formula & space group & case & experiment & method & result \\
\hline
BiIn2Sb3Te2 & P1 & - & - & PET-OMat-S (machine-learned potential) & transverse speed of sound in a polycrystal 1.416 km/s; elastic Debye temperature 146.4 K \\
HfTa2S5Se & P3m1 & - & - & r²SCAN+D3(BJ)+SOC & volume 21 Å³/atom \\
Al3PtCo2 & P4/mmm & - & - & DFT-PBEsol & volume 12 Å³/atom \\
Nb4Hf2CN5 & P3m1 & - & - & DFT-PBEsol & bulk modulus 306 GPa \\
SnAlNb4C2 & P-6m2 & - & - & r²SCAN+SOC & volume 15 Å³/atom \\
Mg2BC2 & I4/mmm & - & - & MACE-MPA-0 (machine-learned potential) & volume 12 Å³/atom \\
Ta2VTiC4 & P2/m & - & - & PET-MAD-S 1.6 (machine-learned potential) & lowest optical phonon at the zone centre (negative if imaginary) 99.89 cm⁻¹ \\
Ag5Pd & Cmmm & +0.8% (100) biaxial strain & - & DFT-r2SCAN & lattice constant a 4.053 Å; lattice constant b 12.21 Å; lattice constant c 4.098 Å; density 10.58 g/cm³; mean distance to the nearest neighbour 2.857 Å; shortest distance from Pd to its first shell of neighbours 2.860 Å \\
Sn3Pb3SeS5 & Cm & -1.5% (100) biaxial strain & - & r²SCANh & calculated smallest direct gap 1.259 eV \\
Ga5PBi3Sb & R3m & - & - & DFT-r2SCAN & lowest optical phonon at the zone centre (negative if imaginary) 27.00 cm⁻¹ \\
BSeCl & Amm2 & +2% [010] uniaxial strain, lateral dimensions fixed & - & HISS & calculated band gap 3.4 eV \\
PdW8 & I4/mmm & - & - & DFT-HSE06 & volume 16 Å³/atom \\
Sn2GaPtBa & Fmm2 & - & - & OFR2 & volume 25 Å³/atom \\
Ga2AgZr & P4/mmm & - & - & DFT-r2SCAN & lattice constant a 4.213 Å; lattice constant c 3.946 Å; density 8.028 g/cm³; mean distance to the nearest neighbour 2.886 Å; shortest distance from Ag to its first shell of neighbours 2.886 Å; longest distance from Ag to its first shell of neighbours 2.979 Å \\
MoNbZrN3 & P6322 & - & - & DFT-HSE06 & density of states within about 0.4 eV of the Fermi level 0.223 states/eV per atom \\
AgPdYMg & F-43m & - & - & LAK & formation energy -0.4 eV/atom \\
NbTaF8 & Cmmm & - & - & DFT (LDA) & volume 12 Å³/atom \\
SrTi2C2 & I4/mmm & - & - & DFT-r2SCAN & formation energy -0.4 eV/atom \\
ZrScPSe & R3m & - & - & DFT-r2SCAN & formation energy -1.7 eV/atom \\
Al3Ru2 & I4/mmm & - & - & AM05 & calculated band gap 0.0 eV \\
sulphur dioxide (SO2) & P1 & at p = 1 GPa & - & rVV10 & lowest optical phonon at the zone centre (negative if imaginary) 64.41 cm⁻¹ \\
VCoGe & F-43m & - & - & DFT-r2SCAN & hole mass (harmonic mean over directions) 1.389 m_e; shear modulus (Hill average) 100.1 GPa; Young's modulus (Hill average) 256.4 GPa; elastic constant C11 321.3 GPa; elastic constant C12 132.3 GPa \\
Al3NiRu2 & P-3m1 & +3% (0001) biaxial strain & - & DFT (LDA) & density of states within about 0.2 eV of the Fermi level 0.247 states/eV per atom \\
iridarsenite (IrAs2) & P21/c & - & volume = 17.34 Å³/atom (diffraction) & DFT-PBEsol & volume 17 Å³/atom \\